HSE06@PBE run on ordered Sn0.5Si0.5O2 (#20) finished: calculated largest energy gap near the Fermi level = 4.916 eV, calculated highest occupied to lowest unoccupied eigenvalue gap = 4.916 eV
r2SCAN+D3(BJ) run on Sb2SeTe2 (#160), Sn_Sb (next to 3 Se and 3 Te), site fraction 1/14 finished: calculated largest energy gap near the Fermi level = 0.430 eV, calculated highest occupied to lowest unoccupied eigenvalue gap = 0.000 eV; vs lab value: undoped Sb2SeTe2 (alloy, R-3m): band gap = 0.38 eV (4.2 K, infrared transmission)
PBE0 run on ordered Sn0.25Si0.75 (#160), biaxial ε∥ = +3% in (0001) ∥ {111}_cubic finished: calculated largest energy gap near the Fermi level = 1.163 eV, calculated highest occupied to lowest unoccupied eigenvalue gap = 1.163 eV
rVV10 run on Mo3WS8 (Imm2), neutral Mo interstitial, 24-atom cell (remark: doubtful: the cells may differ in a second way, such as a distortion that only some of them made, so their differences needn't come from the stated change) finished: calculated largest energy gap near the Fermi level = 0.207 eV, calculated highest occupied to lowest unoccupied eigenvalue gap = 0.000 eV